Simulation summary

According to PBEsol, In$_2$AlN$_3$ (I$\bar{4}$m2) (under uniaxial strain of +2.4% in the [001] direction) has a calculated direct gap E$_g$,dir of 0.416 eV.

At the PBEsol level, TaIrCu2 (P4/mmm) shows a ρ of 15.10 g/cm^3, an average nearest-neighbor distance of 2.624 angstrom, a lattice parameter along the a axis of 3.710 angstrom, a lattice parameter c of 3.996 angstrom and a Cu-site bond length averaged over the 12 nearest neighbours of 2.692 angstrom.

According to GW (G0W0 from PBE), antifluorite Na$_2$Te (under uniaxial strain of -2% in the [001] direction) has a calculated bandgap of 3.5 eV.

According to LDA, NbV (Pm-3m) (remark: without LO-TO splitting) has a highest-frequency Γ mode without LO–TO splitting of 247 cm⁻¹.

At the PET-OMAD-S (machine-learned potential) level, wurtzite CdSe (P63mc) shows a Hill shear modulus of 14.21 GPa, a Young's modulus E in the Hill approximation of 39.03 GPa, an elastic stiffness c11 of 70.72 GPa, an elastic stiffness c12 of 44.69 GPa, an elastic stiffness c13 of 37.22 GPa and an elastic stiffness c33 of 82.00 GPa. Measurements on CdSe (P63mc) find a shear modulus of 15.3 GPa, a Young's modulus of 50 GPa, a C11 of 74 GPa (single crystal, 298 K), a C12 of 45.16 GPa (hexagonal, single crystal, 298 K), a C13 of 39.26 GPa (single crystal, 298 K) and a C33 of 83.55 GPa (hexagonal, single crystal, 298 K).

According to PBE, ordered Ga$_{0.5}$Al$_{0.5}$P (P3m1) (under uniaxial strain of +2% in the [0001] direction) has an E$_{strained}$ − E$_{unstrained}$ of 4.094 meV per atom and a uniaxial stress (tension positive) of 3.107 GPa.

According to PBEsol, zincblende AlP (F$\bar{4}$3m) (-0.8% isotropic strain within the (110) plane) has a ρ of 2.376 g/cm^3, an average nearest-neighbor distance of 2.357 angstrom, a shortest bond length from P to its first coordination sphere of 2.357 angstrom, a first-shell P bond distance (max.) of 2.365 angstrom and a strain perpendicular to the (110) plane of 0.548 %. In the lab, unstrained AlP (sphalerite, F-43m) shows a density of 2.36 g/cm³ (X-ray density).

At the PBEsol level, LiBO2 (I-42d) (-0.75% biaxial strain in the (001) plane) shows an atomic volume of 7 Å^3/atom. When unstrained LiBO2 (P21/c) is measured, the volume is 9.26 Å³/atom (diffraction).

At the PBEsol level, Li$_3$Au (Fm$\bar{3}$m) (under uniaxial strain of +3% in the [001] direction, other dimensions fixed) shows a uniaxial stress (tension positive) of 1.101 GPa.

According to PBEsol, matlockite-type BaFCl (P4/nmm) has an elastic-constant Debye temperature T$_D$ of 245.5 K.

According to LDA, ordered SrMo$_{0.5}$W$_{0.5}$O$_4$ (I$\bar{4}$) has an alloy formation enthalpy from the I41/a parent compounds SrMoO$_4$ and SrWO$_4$ of 0.192 meV per atom.

At the PBEsol level, rocksalt KBr (Fm$\bar{3}$m) (remark: without LO-TO splitting) shows a highest-frequency Γ mode without LO–TO splitting of 112 cm⁻¹. When KBr (Fm-3m) is measured, the highest zone-centre phonon is 115 cm⁻¹ (film, far-infrared transmission).